Simulation summary

Compound; Symmetry; System; Method; Remark; Result; lab value
monoclinic CuSnCl3; #6; -; evGW0@r2SCAN; -; theoretical band gap 3.2 eV; -
monoclinic Bi2InSe4Cl; #12; -; vdW-DF3-opt2; -; volume 26 Å³ per atom; -
PbSbAsO6; P312; -; DFT (PBEsol); -; "lowest optical phonon at the zone centre (negative if imaginary) 80.56 cm⁻¹; mean electronic relative permittivity 4.569; long-wavelength refractive index (mean over directions) 2.137; birefringence (extraordinary less ordinary index) -0.031"; -
monoclinic Sn3Se2Te; #10; -; PET-OMAD-S (machine-learned potential); -; lowest optical phonon at the zone centre (negative if imaginary) -44.26 cm⁻¹; -
monoclinic Hf2SnSe6; #12; +5.4% shear strain between [010] and [100]; GLLB-SC; -; theoretical smallest direct gap 1.204 eV; -
CoNiV2Sb4; P-3m1; -; DFT (PBEsol); -; volume 18 Å³ per atom; -
monoclinic C2H2Cl4; #14; at 1.5 GPa; MN12-SX; -; theoretical smallest direct gap 6.667 eV; -
tetragonal Cu3SbSe4; #121; -2.25% biaxial strain in the (110) plane, other dimensions held; BEEF-vdW; -; theoretical band gap 0.0 eV; unstrained Cu3SbSe4 (I-42m): band gap = 0.31 eV (300 K, reported gaps scatter widely, probably defects, absorption)
trigonal Fe5Pb; #164; -; r2SCAN meta-GGA; -; net moment 2.2 μB per atom; -
NaLi2Y3S6; C2/m; -; r2SCAN+SOC; -; volume 21 Å³ per atom; -
monoclinic C12H8AgN5O3; #5; -; HSE06+D3; -; volume 11 Å³ per atom; volume = 11.46 Å³/atom (293 K, diffraction)
InGe2; I4/mmm; -; HSE06 hybrid DFT; doubtful: it relaxed to a cell whose proportions differ from the given one's by over 8%; lowest optical phonon at the zone centre (negative if imaginary) 48.16 cm⁻¹; -